[r2SCAN meta-GGA] HfTi2Cu2NiAl3 [Amm2]: density = 6.702 g/cm³, mean distance to the nearest neighbour = 2.477 Å, lattice constant a = 3.856 Å, lattice constant b = 11.00 Å, lattice constant c = 6.321 Å, mean distance from the Cu site to its 9 nearest neighbours = 2.622 Å
[HSE06 hybrid DFT] Al3N2P [P3m1]: density of states within about 0.4 eV of the Fermi level = 0.022 states/eV per atom, shear modulus (Hill average) = 80.75 GPa, Young's modulus (Hill average) = 204.6 GPa, elastic constant C11 = 259.4 GPa, elastic constant C12 = 83.22 GPa, elastic constant C13 = 84.39 GPa
[HSE06 hybrid DFT] Mo2RuCu [Fm-3m] (remark: without LO-TO splitting): highest zone-center phonon frequency = 198 cm⁻¹
[HSEsol] K3NaSe2 [P-4m2]: calculated smallest direct gap = 2.898 eV
[HISS] AlB2N2P [P3m1]: density of states within about 0.4 eV of the Fermi level = 0.047 states/eV per atom
[SevenNet-0 (machine-learned potential)] Al5Sb3As2 [Cm], +0.75% biaxial strain in the (001) plane: energy relative to the unstrained cell = 0.732 meV/atom, mean in-plane stress, positive in tension = 0.570 GPa
[r2SCAN meta-GGA] Na4GaI5 [C2/m]: mean electronic relative permittivity = 3.758, long-wavelength refractive index (mean over directions) = 1.939
[r2SCAN+D3(BJ)] RbBa2TaO5 [Immm], +0.8% biaxial strain in the (010) plane: volume = 17.8 Å³ per atom
[r2SCAN-L] Ca2IrAgN [P4/mmm]: density of states within about 0.4 eV of the Fermi level = 0.380 states/eV per atom
[r2SCAN+D3(BJ)] ScIn3AlN5 [R3m], +1% uniaxial strain along [1-100]: volume = 14.2 Å³ per atom
[r2SCAN meta-GGA] TiSb2 [P4/nmm]: density of states within about 0.2 eV of the Fermi level = 0.469 states/eV per atom, Drude plasma energy (mean over directions) = 3.414 eV, Drude plasma energy (in the basal plane) = 4.057 eV, Drude plasma energy (along c) = 1.435 eV, resistivity times mean free path, ρλ (mean over directions) = 21.50 10⁻¹⁶ Ω m², resistivity times mean free path, ρλ (in the basal plane) = 15.32 10⁻¹⁶ Ω m²
[TM] K2PtSe2 [Cmc21]: mean electron effective mass = 0.62 electron masses
[HSE06+D3(BJ)] V2CSe2 [R-3m]: volume = 13.8 Å³ per atom
[mBEEF] RbRaF6 [Pm-3]: calculated band gap = 0.00 eV
[r2SCAN meta-GGA] Ag2CO3 [P21/m], at 7.5 GPa: volume = 11.2 Å³ per atom [experiment: Ag2CO3 (P21/m) at ambient pressure: volume = 12.57 Å³/atom (diffraction)]
[PET-MAD-S 1.6 (machine-learned potential)] SnPbTe2 [P4/mmm]: volume = 33.8 Å³ per atom
[HISS] TiNiGe [Pnma], -0.75% biaxial strain in the (001) plane: volume = 13.3 Å³ per atom
[r2SCAN meta-GGA] Ga3P2Sb [Cm], on the lattice of Ga3As2Sb: mean distance to the nearest neighbour = 2.461 Å, mean distance from the P site to its 4 nearest neighbours = 2.471 Å
[r2SCAN meta-GGA] RuTeSe [Pmn21]: mean electron effective mass = 0.77 electron masses
[SCAN] RuWO5 [Amm2] (remark: doubtful: it includes the strain energy of another functional's geometry): formation energy = -1.69 eV per atom
[HSE06 hybrid DFT] beta-MgAgSb, +2.25% biaxial strain in the (100) plane: density of states within about 0.2 eV of the Fermi level = 0.115 states/eV per atom, energy relative to the unstrained cell = 7.911 meV/atom, mean in-plane stress, positive in tension = 2.377 GPa
[DFT (PBEsol)] Rb2NaInBr4 [P2/m]: hole mass (harmonic mean over directions) = 1.224 m_e, shear modulus (Hill average) = 7.34 GPa, Young's modulus (Hill average) = 19.25 GPa, Poisson's ratio (Hill average) = 0.312, longitudinal speed of sound in a polycrystal = 2.690 km/s
[DFT-LDA] Cs4Ca4SbPAs2 [I4mm]: mean electron effective mass = 0.30 electron masses
[DFT-LDA] SrLaPSe [R3m], +1.6% biaxial strain in the (0001) plane, other dimensions held: calculated band gap = 0.99 eV
[HSE06 hybrid DFT] AuSn [Fm-3m]: formation energy = -0.04 eV per atom [experiment: AuSn (P63/mmc): formation enthalpy = -30.5 kJ/mol (at 273 K, by metal solution calorimetry)]
[r2SCAN+rVV10] Cu2CoIrS4 [Pm]: mean electron effective mass = 0.52 electron masses
[MACE-MPA-0 (machine-learned potential)] Au3Cu5 [Cmmm], +2.4% biaxial strain in the (001) plane, other dimensions held: lowest optical phonon at the zone centre (negative if imaginary) = 56.24 cm⁻¹
[DFT (PBEsol)] AlBP2 [P-4m2], -0.5% biaxial strain in the (001) plane (remark: without LO-TO splitting): highest zone-center phonon frequency = 670 cm⁻¹
[PET-OMat-S (machine-learned potential)] Be2Ge2P3As [C2]: shear modulus (Hill average) = 57.72 GPa, Young's modulus (Hill average) = 138.9 GPa, Poisson's ratio (Hill average) = 0.203, longitudinal speed of sound in a polycrystal = 6.428 km/s, transverse speed of sound in a polycrystal = 3.923 km/s, elastic Debye temperature = 489.2 K
[DFT (PBEsol)] NaBO2 [I-42d]: shear modulus (Hill average) = 93.56 GPa, Young's modulus (Hill average) = 233.0 GPa, elastic constant C11 = 325.4 GPa, elastic constant C12 = 69.78 GPa, elastic constant C13 = 106.5 GPa
[r2SCAN0+SOC] Hg3STe2 [C2]: calculated smallest direct gap = 2.188 eV
[SevenNet-0+D3(BJ) (machine-learned potential)] BaMgB2O5 [C2], -1% biaxial strain in the (100) plane: energy relative to the unstrained cell = 0.847 meV/atom, mean in-plane stress, positive in tension = -1.038 GPa